Q: What does PET-OMat-S (machine-learned potential) give for Bi substituting for Te (site 2 of 2) in Ge2TeSe (R3m) (1 in 8)?
A: The substitution energy is 1.02 eV.

Task: estimate the PBEsol result for indium gallium antimonide (In3Ga2Sb5) (#5).
Answer: a-axis lattice constant 14.17 Å, lattice parameter b 6.361 Å, length of lattice vector c 10.03 Å, calculated density 5.656 g/cm^3, mean nearest-neighbour distance 2.703 Å and lattice angle β of the conventional cell 134.8 deg

Task: estimate the rev-vdW-DF2 result for boron monophosphide (#194).
Answer: a-axis lattice constant 3.212 Å, length of lattice vector c 7.143 Å, calculated density 2.174 g/cm^3, mean nearest-neighbour distance 1.855 Å and average interlayer spacing 3.572 Å
When BP (F-43m) is measured, the density is 2.89 g/cm³.

Q: What does MS2 give for a sheet of InGa3Se4 (Cm) (2 layers) (remark: doubtful)?
A: The valence band maximum below the vacuum level is 5.81 eV.

Q: What does PBEsol give for Sn substituting for Sb in beta-Sn-type indium monoantimonide (under -0.8% of biaxial strain in the (001) plane, 12.5% Sn)?
A: The a-axis lattice constant is 5.763 Å, the length of lattice vector c is 3.189 Å, the mean distance between the dopant and its 6 nearest neighbours is 3.051 Å and the lattice volume change on a per-atom basis is 0.354 %.

Q: What does PBE give for zinc hafnium oxide (ZnHfO3) (#161)?
A: The elastic tensor component C44 is 74.93 GPa, the Poisson's ratio (Hill) is 0.297, the isotropic aggregate V_P is 5.719 km/s, the transverse wave speed c_T in a polycrystalline solid is 3.073 km/s and the Debye temperature from elastic constants is 448.1 K.

Q: What does r2SCAN give for a (001)-oriented surface of hafnium germanate (#88) (10.6 Å film)?
A: The surface formation energy is 1.19 J/m².

Task: estimate the LDA result for a freestanding sheet of aluminium trichloride (#12) (1 layer).
Answer: ΔH_f -1.85 eV per atom

Q: What does MACE-MPA-0 (machine-learned potential) give for N substituting for O (next to 2 Cd and 4 Mg) in magnesium cadmium zinc oxide (Mg2CdZnO4) (#123) (1 in 16)?
A: The substitution energy is 4.47 eV.

Q: What does LDA give for a (100) thin film of lithium vanadium oxyfluoride (about 9 Å thick (on the ordered crystal's own axes))?
A: The WF is 3.23 eV.

Task: estimate the PET-MAD-S 1.6 (machine-learned potential) result for BaSeS (#9).
Answer: bulk modulus B_0 34 GPa

Q: What does HSE06 give for neutral interstitial Na in sodium cadmium chloride (Na6CdCl8) (#225) (30-atom cell)?
A: The computed maximum bandgap in the neighbourhood of the Fermi energy is 3.638 eV, the computed energy separation between the highest filled and lowest empty states is 0.676 eV and the max. atomic spin moment m_s is 0.374 μB.

Q: What does PBEsol give for a (10-10)-oriented surface of barium molybdenum sulfide (BaMoS3) (#194) (17.3 Å film)?
A: The electronic DOS in a window of about ±0.2 eV centered on the Fermi energy is 0.460 states/eV per atom, the spin polarization near E_F is 69.55 % and the max. atomic spin moment m_s is 0.843 μB.

Task: estimate the LDA result for the (100) surface of IrO2 (P42/mnm) (11.4 Å film).
Answer: WF 6.50 eV

Task: estimate the PBE+D3(BJ) result for a freestanding sheet of indium(II) sulfide (#194) (1 layer).
Answer: cleaving energy 0.29 J/m²

Q: What does PET-OMat-S+D3(BJ) (machine-learned potential) give for a neutral O-site vacancy in rutile tin(IV) oxide (24-atom cell, Sn-rich)?
A: The ΔE_f is 1.55 eV.

Q: What does r2SCAN give for the Nb-Pb compound NbPb2 (#180)?
A: The electronic DOS in a window of about ±0.4 eV centered on the Fermi energy is 0.545 states/eV per atom.

Q: What does PBE+D3(BJ) give for a freestanding sheet of Pd2TiTe4Se2 (#156) (2 layers)?
A: The electronic DOS in a window of about ±0.2 eV centered on the Fermi energy is 0.541 states/eV per atom.

Task: estimate the PBE result for a (110)-oriented surface of B2 nickel monoaluminide (6.1 Å film).
Answer: WF 4.72 eV
In the lab, the (110) surface of NiAl (Pm-3m) shows a work function of 4.8 eV (single crystal, (110) face).

Task: estimate the PBE0+D3(BJ) result for a (10-10)-oriented surface of 2H-indium monoarsenide (11.2 Å film).
Answer: computed direct band gap 1.857 eV
Experiment gives InAs (wurtzite, P63mc) a band gap of 0.48 eV (nanostructure, 10 K, polarized photocurrent spectroscopy).

Q: What does PBE give for a (110)-oriented surface of Fe-Ni-Zn compound FeNi2Zn (#47) (6.1 Å film)?
A: The electronic DOS in a window of about ±0.2 eV centered on the Fermi energy is 0.717 states/eV per atom, the spin polarization near E_F is -46.48 % and the max. atomic spin moment m_s is 2.871 μB.

Task: estimate the PBEsol result for Hf2TiN3 (Immm).
Answer: volume per atom 10.7 Å³ per atom

Task: estimate the PBEsol result for Ag4Cs2Cl4IBr (#6).
Answer: ΔH_f -0.97 eV per atom

Task: estimate the SevenNet-l3i5 (machine-learned potential) result for Mg8ZnCdO10 (R-3m) (remark: doubtful: the cell and its end members may not have kept one structure).
Answer: alloy formation enthalpy from the R-3m parent compounds Mg4ZnO5 and Mg4CdO5 0.574 meV atom⁻¹

Q: What does PBEsol give for the (11-20) surface of Si2CGe (R3m) (6.7 Å film)?
A: The surface formation energy is 0.74 J/m².

Task: estimate the PBEsol result for nickel copper oxide (NiCuO4) (#74).
Answer: max. atomic spin moment m_s 0.243 μB

Q: What does PET-OMat-S (machine-learned potential) give for Sb substituting for Se (site 1 of 4) in WTaS2Se2 (#156) (1 in 12) (remark: doubtful: it includes the strain energy of another functional's geometry)?
A: The substitution energy is 2.02 eV.

Q: What does r2SCAN give for a (11-20)-oriented surface of AlGaNP (#156) (5.2 Å film) (remark: doubtful: it includes the strain energy of another functional's geometry)?
A: The surface formation energy is 0.81 J/m².

Q: What does r2SCAN+D3(BJ) give for a neutral interstitial F atom in cuprite (red copper oxide) (24-atom cell, O-rich) (remark: doubtful: it includes the strain energy of another functional's geometry)?
A: The ΔE_f is -2.09 eV.

Task: estimate the EAM (force field) result for a (010)-oriented surface of Co-Fe compound CoFe (#38) (4.0 Å film).
Answer: surface formation energy 1.78 J/m²

Task: estimate the PBE result for B substituting for Si in orthorhombic magnesium silicon nitride (#33) (12.5% B).
Answer: computed maximum bandgap in the neighbourhood of the Fermi energy 3.753 eV and computed energy separation between the highest filled and lowest empty states 0.000 eV
In experiments on undoped MgSiN2 (wurtzite-type superstructure, orthorhombic, Pna21), the band gap is 5.6 eV (powder, X-ray absorption and emission spectroscopy).

Q: What does PBE give for the (0001) surface of C40 CrSi2 (P6222) (8.5 Å film) (remark: doubtful)?
A: The WF is 4.23 eV.
In experiments on CrSi2 (P6222), the work function is 3.9 eV (approximate mid-value of reported values).